When B2 rhodium aluminide (at 1.5 GPa) is calculated with LDA, the volume is 12.8 Å³/atom.
When SrWS₄ (space group No. 88) is calculated with PET-OMAD-S (machine-learned potential), the bulk modulus is 37 GPa.
When RuAl (Pm-3m) is measured, the formation enthalpy is -124 kJ/mol (give or take 0.017, by direct synthesis calorimetry). We ran revPBE on CsCl-type ruthenium aluminide and found that its energy of formation is -0.67 eV/atom.
We ran PET-OMAD-S (machine-learned potential) on MgPbSe₂ (space group No. 123) and found that its volume is 25.0 Å³/atom.